Simulation summary

| crystal | symmetry | case | measured | theory | remark | result |
|---|---|---|---|---|---|---|
| Cu₂Sn | P4/nmm, no. 129 | - | - | r²SCAN | - | unit-cell edge length a 3.894 Å; c lattice constant 6.203 Å; ρ_calc 8.678 g/cm³; average distance from each atom to its closest neighbor 2.573 Å |
| BaBiSe₃ | Imma, no. 74 | - | - | HSE06 | without LO-TO splitting | highest Γ-point phonon frequency 188 cm⁻¹ |
| Ba₂LaPt₃Sn₃ | R32, no. 155 | - | - | r²SCAN | doubtful: the cell and its end members may not have kept one structure | mixing energy relative to BaPtSn and LaPtSn in the P-6m2 structure 37.30 meV/atom |
| OsP2 | Pnnm | on the lattice of OsAs2 | - | LDA | - | calculated direct band gap 0.831 eV |
| YSc₃Ag₆ | Amm2, no. 38 | - | - | r²SCAN | - | ρ_calc 7.241 g/cm³; average distance from each atom to its closest neighbor 2.919 Å; unit-cell edge length a 5.006 Å; unit-cell parameter b 5.011 Å; c lattice constant 15.93 Å; average nearest-neighbor distance around Sc (CN = 14) 3.166 Å |
| NaAg₂ScCl₆ | R-3, no. 148 | +1% uniaxial deformation along [1-100] | - | r²SCAN | - | calculated direct band gap 3.424 eV |
| AgF | P6₃/mmc, no. 194 | +1.2% (0001) biaxial strain | - | MS-B86bl | - | E_strain 0.098 meV/atom; half-trace of the in-plane stress tensor (compression negative) 0.351 GPa |
| La₄PtIn₃ | Pmm2, no. 25 | - | - | HSE06 | - | calculated Eg 0.00 eV |
| ordered Mg₀.₅Zn₀.₅O | Cmmm, no. 65 | +1% (001) biaxial strain | - | PBEsol | - | E_strain 0.708 meV/atom; half-trace of the in-plane stress tensor (compression negative) 1.315 GPa |
| Zn₂SiO₄ | I-42m, no. 121 | +1% uniaxial deformation along [001], cell otherwise fixed | - | mBEEF | - | E_strain 0.773 meV/atom; tension-positive uniaxial stress 1.080 GPa |
| In2Ga2AsP2Sb | P2 | +2% biaxial strain in the (100) plane, other dimensions held | - | PBEsol | without LO-TO splitting | highest Γ-point phonon frequency 292 cm⁻¹ |
| SnS2 | Fd-3m | -2.4% uniaxial strain along [001] | unstrained SnS2 (P-3m1): highest zone-centre phonon 339 cm⁻¹ (single crystal, room-temperature far-infrared reflectivity) | r²SCAN | without LO-TO splitting | highest Γ-point phonon frequency 324 cm⁻¹ |
| LiBaScSb₂ | I-4m2, no. 119 | - | - | TASK | - | conduction-band effective mass 0.48 mₑ |
| CsNa2LaI6 | R3 | - | - | PBEsol | - | calculated Eg 3.10 eV |
| TaPdNi₂Ge₂ | P4mm, no. 99 | - | - | PBEsol | - | cell volume per atom 13.8 Å^3/atom |
| AgSn₂ | R-3m, no. 166 | - | - | PBEsol | - | cell volume per atom 24.8 Å^3/atom |
| SnH₄ | C2/c, no. 15 | under an applied pressure of 2 GPa | - | rVV10 | without LO-TO splitting | highest Γ-point phonon frequency 1889 cm⁻¹ |
| Pt2AuCu5 | I4/mmm | - | - | PBEsol | - | K0 198 GPa |
| Fe4PdPt3 | C222 | - | - | PBEsol+DMFT | - | calculated Eg 0.00 eV |
| PdSn | Cmcm, no. 63 | - | - | BEEF-vdW | - | density of states within about 0.2 eV of the Fermi energy 0.412 states/eV per atom; Fermi velocity averaged over the Fermi surface 7.077 10⁵ m/s |
| Ca₃Fe₂CuO₆ | C2/m, no. 12 | - | - | PBEsol | - | density of states within about 0.4 eV of the Fermi energy 0.399 states/eV per atom; spin polarization near EF -57.48 %; modulus of rigidity (Hill average) 60.48 GPa; isotropic Young's modulus in the Voigt–Reuss–Hill (VRH) scheme 154.7 GPa; highest Gamma-point phonon wavenumber of the calculated cell 595.8 cm⁻¹; largest single-site spin moment (m_max) 2.455 μ_B |
| MgCd₂Zn₃Te₆ | Cm, no. 8 | - | - | PBEsol | - | cell volume per atom 30.8 Å^3/atom |
| ZrTiTe₄Br₄ | C2, no. 5 | - | - | HSE06+D3(BJ) | - | enthalpy of formation -1.05 eV atom⁻¹ |
| CsOsF₆ | R-3, no. 148 | - | - | r2SCANh | - | cell volume per atom 17.8 Å^3/atom |